MgSiN2 [R-3m]
functional: GGA-PBEsol
static k value: 15.6
measured: MgSiN2 (Pna21): static permittivity = 9.5 (powder)